According to BLYP, LaZnGa (#186) (remark: doubtful: it includes the strain energy of another functional's geometry) has a ΔHf of -0.56 eV/atom.

According to TASK, HfCrAl6 (#123) has a magnetic moment per atom of 0.31 μ_B/atom.

According to PET-MAD-S 1.6 (machine-learned potential), ScAg5 (#12) (biaxially strained by +1% in the (010) plane) has a cell volume per atom of 18.0 A^3/atom.

According to r2SCAN+rVV10, Co2Pt2PdMn2Ni (#12) has an electronic density of states near the Fermi level (within about 0.2 eV) of 0.500 states/eV per atom, a spin polarization near the Fermi level of -37.44 % and a largest local spin magnetic moment μ_spin of 3.939 Bohr magnetons.

At the r²SCAN level, hafnium germanate (#65) shows a D_calc of 8.002 g cm⁻³, an average nearest-neighbour interatomic distance of 1.932 Å, a lattice constant a of 6.486 Å, a b of 6.623 Å, a c-axis length of 3.044 Å and an average nearest-neighbor distance at the 6-coordinate Hf site of 2.058 Å.

According to optB88-vdW, V3Al (#123) has a cell volume per atom of 14.1 A^3/atom.

At the TPSS level, CaMnO2 (#123) (lattice fixed to that of CaFeO2) shows an electronic density of states near the Fermi level (within about 0.2 eV) of 0.293 states/eV per atom, an average electron speed at the Fermi level of 2.881 10⁵ m/s, a spin polarization near the Fermi level of -45.43 % and a largest local spin magnetic moment μ_spin of 3.108 Bohr magnetons.

In experiments on Ba3GeO (Pnma), the optical gap is 0.58 eV (at an unstated temperature, by diffuse reflectance, on a polycrystal). At the LC-ωPBE level, Ba3GeO (Pm-3m) shows a calculated E_gap of 3.55 eV.

According to vdW-DF3-opt2, Te3Se4 (C2/m) (at 6 GPa) has an electronic density of states near the Fermi level (within about 0.2 eV) of 0.386 states/eV per atom.

According to GGA-PBEsol, La2Co (#166) (lattice fixed to that of La2Rh) has an average nearest-neighbour interatomic distance of 2.799 Å and an average nearest-neighbor distance at the 6-coordinate Co site of 2.799 Å.

According to rev-vdW-DF2, VMo2TaTe8 (#156) has a magnetic moment per atom of 0.07 μ_B/atom.

At the MACE-MPA-0 (machine-learned potential) level, Fe2Co3Sn (P-3m1) shows a ΔHf of -0.02 eV/atom.